- COS in R3m, #160, under 1 GPa pressure: r2SCAN+D3(BJ) (remark: without LO-TO splitting) highest zone-center phonon 2051 cm⁻¹; vs expt.: COS (R3m): highest zone-centre phonon 2004 cm⁻¹ (film, 65 K, infrared transmission at normal incidence)
- C2H4Bi4 in Cc, #9: PET-MAD-S 1.6+D3(BJ) (machine-learned potential) (remark: without LO-TO splitting) highest zone-center phonon 3023 cm⁻¹
- Po in P3221, #154: PET-MAD-S 1.6 (machine-learned potential) (remark: without LO-TO splitting) highest zone-center phonon 82 cm⁻¹
- Ba2AuO2F in R-3m, #166: GGA-PBEsol (remark: without LO-TO splitting) highest zone-center phonon 593 cm⁻¹